Simulation summary

In7GaV8O28 (space group C2, #5) by r2SCAN+U => incompressibility 138 GPa
CrRhGe (space group P-62m) by r2SCAN meta-GGA => incompressibility 161 GPa
Tm2Ir2Cu (space group Immm, #71) by r2SCAN meta-GGA => incompressibility 142 GPa
Tl2GeF6 (space group Fm-3m, #225) by r2SCAN meta-GGA => incompressibility 24 GPa
CuMnHfS4 (space group Imma) by r2SCAN meta-GGA => incompressibility 81 GPa
BaGe2P2 (space group P42mc) by r2SCAN+rVV10 => incompressibility 57 GPa
Y5S4 (space group I4/m, #87) by DFT (PBEsol) => incompressibility 89 GPa
HfPd5Si (space group P4/mmm, #123) by r2SCAN meta-GGA => incompressibility 189 GPa
Ta3GaSi (space group Pmc21, #26) by r2SCAN meta-GGA => incompressibility 211 GPa
Cu2CdSiSe4 (space group Pmn21, #31) by r2SCAN meta-GGA => incompressibility 66 GPa
CoO2 (space group C2/m, #12) by r2SCAN+U => incompressibility 130 GPa
mullite-type Bi2Fe4O9 by r2SCAN+U => incompressibility 89 GPa; vs experiment: bulk modulus = 74 GPa (X-ray diffraction in a diamond anvil cell)
NbFeB (space group P-62m, #189) by r2SCAN meta-GGA => incompressibility 238 GPa
SrMg5Pt2 (space group Immm) by r2SCAN+rVV10 => incompressibility 53 GPa
Ag2HgSnTe2S2 (space group C2, #5) by r2SCAN meta-GGA => incompressibility 44 GPa
Li5NiNb6O18 (space group P3, #143) by r2SCAN meta-GGA => incompressibility 130 GPa